Simulation summary

| Formula | Symmetry | Case | Method | Remark | Result | experiment |
|---|---|---|---|---|---|---|
| half-Heusler AuScSn | F-43m | P = 4 GPa | MGGAC | doubtful: the gap is so narrow that the bands may be crossed or inverted | calculated min. direct gap 1.485 eV | - |
| Cd5S4Te | I-4 | - | DSH | - | calculated min. direct gap 2.265 eV | CdS0.8Te0.2 (alloy, wurtzite, P63mc): optical gap = 2.0 eV (film, direct allowed transition, optical transmission) |
| stannite Ag<sub>2</sub>S<sub>4</sub>SiZn | - | - | HSE06 | - | calculated min. direct gap 2.486 eV | Ag2S4SiZn (Pc): optical gap = 3.28 eV |
| AsBaO<sub>8</sub>PZr | Cm | - | BLYP | - | calculated min. direct gap 4.066 eV | - |
| ordered BaS<sub>0.2</sub>Se<sub>0.8</sub> | Immm | [010] axis strained uniaxially by +2.4% | DD-RSH-CAM | - | calculated min. direct gap 3.638 eV | - |
| GeIKO<sub>6</sub> | P312 | [1-100] axis strained uniaxially by +2.4% | HSE06 | - | calculated min. direct gap 4.711 eV; energy relative to the unstrained structure 4.235 meV/atom; tension-positive uniaxial stress 3.863 GPa | - |
| In<sub>2</sub>MgTe<sub>4</sub> | I4/m | - | WC | - | calculated min. direct gap 0.953 eV | - |
| Ca<sub>2</sub>F<sub>6</sub>Mg | I4/mmm | - | PBEsol+D3(BJ) | - | calculated min. direct gap 6.636 eV | - |
| AgAsF<sub>6</sub>Rb<sub>2</sub> | Fm-3m | same cell size and shape as Rb<sub>2</sub>NaAsF<sub>6</sub> | evGW0@r²SCAN | - | calculated min. direct gap 5.701 eV | - |
| Bi<sub>4</sub>MgO<sub>8</sub> | P-1 | -2% equibiaxial strain in (001) | GW (G₀W₀@HSE06) | - | calculated min. direct gap 2.678 eV | - |
| ordered Ga<sub>0.625</sub>Al<sub>0.375</sub>Sb<sub>0.5</sub>As<sub>0.5</sub> | Amm2 | +3% [100] uniaxial strain, lateral dimensions fixed | mBEEF | - | calculated min. direct gap 0.406 eV | - |
| ordered Rb<sub>0.5</sub>K<sub>0.5</sub>BrF | Cmcm | -1.5% equibiaxial strain in (100) | HSE06 | - | calculated min. direct gap 3.556 eV | - |
| fluorite-type O<sub>2</sub>Sn | - | - | HSE06 | - | calculated min. direct gap 3.329 eV; energy per atom referenced to the Cc structure -74.30 meV/atom | O2Sn (rutile, P42/mnm): band gap = 3.8 eV (powder, UV-vis-NIR diffuse reflectance) |
| CdV2O6 | Amm2 | on the lattice of ZnV2O6 | r²SCAN+D3(BJ)-ATM | - | calculated min. direct gap 1.989 eV | - |
| AgF<sub>6</sub>Na | R-3m | P = 1.5 GPa | M06 | - | calculated min. direct gap 4.326 eV | - |
| N<sub>2</sub>Te | Fd-3m | same cell size and shape as WN<sub>2</sub> | HSE06 | - | calculated min. direct gap 0.677 eV | - |
| orthorhombic Cd<sub>2</sub>O<sub>4</sub>Sn | - | +2.4% biaxial (100) strain at constant perpendicular cell length | GW (G₀W₀@r²SCAN) | - | calculated min. direct gap 1.443 eV | - |
| AuLi<sub>3</sub>Se<sub>2</sub> | R-3c | - | evGW@r²SCAN | - | calculated min. direct gap 3.790 eV | - |
| CuMgNaSe<sub>2</sub> | P2/c | - | r²SCAN | - | calculated min. direct gap 2.632 eV | - |
| Ba<sub>2</sub>O<sub>6</sub>TaTl | Fm-3m | - | r²SCANh | - | calculated min. direct gap 4.029 eV | - |
| AlN<sub>3</sub>Y<sub>2</sub> | Immm | +1.6% equibiaxial strain in (010) | HISS | - | calculated min. direct gap 2.915 eV | - |
| AlGa<sub>3</sub>N<sub>3</sub>P | R3m | +2% equibiaxial strain in (0001) | HSE06 | - | calculated min. direct gap 0.996 eV | - |
| Li4ZnAs2 | R-3m | - | HSE06 | - | calculated min. direct gap 2.184 eV | - |
| Rb3TeF | Pm-3m | +3% biaxial strain in the (001) plane, other dimensions held | DD-r²SCANH+SOC | - | calculated min. direct gap 3.684 eV | - |